Within HSE06@PBE, tetragonal LuTaO4 (space group #115) is found to have a theoretical VBM–CBM gap of 4.60 eV.
Within LDA, trigonal TiMoN (space group #156) is found to have a DOS within ~0.2 eV of E_F of 0.401 states/eV per atom and an average Fermi velocity of 4.968 10⁵ m/s.
FeNiB (space group Ima2) (+3.6% biaxial strain in the (001) plane, other dimensions held) was studied in PBEsol (remark: doubtful), where its strain energy per atom equals 36.00 meV per atom.
hexagonal SiGe3 (space group #186) was studied in PBEsol (remark: doubtful: it includes the strain energy of another functional's geometry), where its ΔE_f equals 0.03 eV/atom.
cubic CaMgFeH6 (space group #216) (under biaxial strain of -1.5% in the (110) plane) was studied in LDA, where its strain energy per atom equals 2.074 meV per atom and its mean in-plane stress σ_∥ (positive = tensile) equals -2.643 GPa.
hexagonal WSeTe (space group #187) was studied in PET-MAD-S 1.6+D3(BJ) (machine-learned potential), where its cell volume per atom equals 23.0 Å³ per atom.
Zr2RhAuSn2 (space group R3m) was studied in PBEsol, where its ΔE_f equals -0.78 eV/atom.
Within HSE06@PBE, SrAl2HfO6 (space group Imm2) (-1.5% uniaxial strain along [100]) is found to have a theoretical E_g^dir of 5.931 eV.
monoclinic ScGaAl2N4 (space group #8) (under biaxial strain of +1.6% in the (010) plane) was studied in PBE, where its cell volume per atom equals 12.2 Å³ per atom.
cubic CuCo5Te8 (space group #216) was studied in rSCAN, where its DOS within ~0.4 eV of E_F equals 0.453 states/eV per atom.
As measured, CoSi (P213) has a C11 of 345.3 GPa (single crystal, 300 K), a C12 of 131.3 GPa (single crystal, 300 K) and a C44 of 115.9 GPa (single crystal, 300 K). Within PET-MAD-S 1.6 (machine-learned potential), B20 CoSi is found to have a G_VRH of 120.1 GPa, an isotropic Young's modulus in the Voigt–Reuss–Hill (VRH) scheme of 303.2 GPa, a second-order elastic constant C11 of 369.4 GPa, a second-order elastic constant C12 of 134.5 GPa, a second-order elastic constant C44 of 121.9 GPa and a ν_H of 0.263.
Within PBEsol, monoclinic ScGa3O6 (space group #8) (under biaxial strain of +1% in the (001) plane) is found to have a strain energy per atom of 1.116 meV per atom and a mean in-plane stress σ_∥ (positive = tensile) of 1.926 GPa.
YSc3Al2N6 (space group C2) (-2% biaxial strain in the (001) plane) was studied in r2SCAN (remark: doubtful), where its electron effective mass m* equals 0.32 m0.
FeCo2Pd (space group Pmmm) was studied in EAM (force field), where its lowest Γ-point phonon frequency excluding acoustic modes (imaginary reported as negative) equals 104.7 1/cm.
tetragonal Hf3NbO8 (space group #115) was studied in PBE, where its cell volume per atom equals 11.1 Å³ per atom.
Within PBEsol, monoclinic ZrTi5N6 (space group #12) (under biaxial strain of -2% in the (001) plane) is found to have a DOS within ~0.4 eV of E_F of 0.407 states/eV per atom.